First-principles data

WZnCdMgO6 (R3) / DD-RSH-CAM / calculated band gap: 5.34 eV
Sn2ZnMgAs4 (Pc) / HSE06 / calculated band gap: 0.98 eV
ZrTaSnS6 (P3m1) / rVV10 / elastic constant C33: 43.48 GPa / elastic constant C44: 10.87 GPa / Poisson's ratio (Hill average): 0.249
Co2ZrCa (P4/mmm) / r²SCAN / volume: 18.0 Å³/atom
Zn2Hg2CdSe5 (I-4m2) / Stillinger-Weber (force field) / elastic constant C44: 26.20 GPa / Poisson's ratio (Hill average): 0.315 / longitudinal speed of sound in a polycrystal: 3.660 km/s / transverse speed of sound in a polycrystal: 1.902 km/s / elastic Debye temperature: 214.5 K
Ga2InSbAs4 (Pmm2) / r²SCAN / volume: 26.9 Å³/atom
AlCu2Zr (P63/mmc) / MACE-MPA-0 (machine-learned potential) / lowest optical phonon at the zone centre (negative if imaginary): 101.7 cm⁻¹
SnLa2MgO6 (R-3), uniaxial ε_[0001] = +2.4%, ε⊥ = 0 / HSE06 / calculated band gap: 5.85 eV
CdZn2Te3 (Cc), -0.75% biaxial strain in the (001) plane / PBEsol (remark: doubtful) / mean electronic relative permittivity: 9.068 / long-wavelength refractive index (mean over directions): 3.011
indium(II) telluride-II / PBEsol+SOC / volume: 29.3 Å³/atom; vs experimental value: volume 29.22 Å³/atom (diffraction)
Al3As2Sb (I-4m2), at 4 gigapascals / r²SCAN / change in volume: -5.112 %
Ga3InAsSb3 (Cm), at 3 gigapascals / TASK / calculated band gap: 0.00 eV
Ir3Ti (Pm-3m), at the lattice parameters of TiNi3 / HSE12s / density of states within about 0.2 eV of the Fermi level: 0.365 states/eV per atom / mean Fermi velocity: 7.696 10⁵ m/s
LiNaH4O2BrI (Pm), at 8 gigapascals / r²SCAN / lattice constant a: 5.128 Å / lattice constant b: 4.031 Å / lattice constant c: 6.045 Å / density: 3.632 g/cm³ / mean distance to the nearest neighbour: 1.455 Å / shortest distance from Li to its first shell of neighbours: 1.891 Å
Ga2Al5P7 (Imm2) / r²SCAN / volume: 20.5 Å³/atom
Cu2NiSi (I4/mmm) / r²SCAN / energy of formation: -0.17 eV/atom
Al2Pt5Sc (I4/mmm) / r²SCAN / volume: 15.1 Å³/atom
germanium disulphide (P42/nmc) / HISS+SOC / calculated band gap: 2.84 eV; vs experimental value: GeS2 (phase not stated): band gap 3.4 eV
Ca2RbCsSb2 (P4mm) / PBEsol / elastic constant C33: 29.22 GPa / elastic constant C44: 5.92 GPa / Poisson's ratio (Hill average): 0.286 / longitudinal speed of sound in a polycrystal: 2.926 km/s / transverse speed of sound in a polycrystal: 1.601 km/s / elastic Debye temperature: 154.5 K
In2Ni4Co2BC (I4/mmm), at the lattice parameters of Ir2Ni4In2BC / r²SCAN / density of states within about 0.2 eV of the Fermi level: 0.423 states/eV per atom / spin polarisation near the Fermi level: 1.32 % / largest spin moment on one atom: 1.508 μB
CdScKF6 (P312) / PBEsol / static permittivity: 6.2
CdAsP (C2) / HSE06 (remark: doubtful: it includes the strain energy of another functional's geometry) / energy of formation: -0.16 eV/atom
lead diselenide (I4/mcm), +1.5% biaxial strain parallel to (001), zero out-of-plane strain / GFN1-xTB (tight binding) / energy relative to the unstrained cell: 7.756 meV/atom / mean in-plane stress, positive in tension: 3.465 GPa
zinc germanium diarsenide (Pna21) / r²SCAN (remark: doubtful) / static permittivity: 13.9
ilmenite lithium metaniobate, sheared by +1.5% between the [1-100] and [11-20] axes / HSE06 / lowest optical phonon at the zone centre (negative if imaginary): 162.1 cm⁻¹
VTi3CN (Imm2) / MACE-MPA-0 (machine-learned potential) / energy of formation: -0.90 eV/atom
Pt2NbMg (P4/mmm) / PBEsol / volume: 15.6 Å³/atom
WV (Fd-3m), superlattice with 2/2 periodicity / PBEsol / volume: 14.3 Å³/atom
indium monophosphide (P63/mmc), at 2 gigapascals / HSE06 / density of states within about 0.2 eV of the Fermi level: 0.242 states/eV per atom / mean Fermi velocity: 6.786 10⁵ m/s
Zn3BeSe2Te2 (Pmm2), at 3 gigapascals / r²SCAN (remark: without LO-TO splitting) / top optical phonon: 498 cm-1
NbHfVC3 (P-3m1) / PET-OMAD-S (machine-learned potential) / volume: 10.6 Å³/atom
Al2VZr (I4/mmm) / PET-MAD-S 1.6 (machine-learned potential) / lowest optical phonon at the zone centre (negative if imaginary): 49.65 cm⁻¹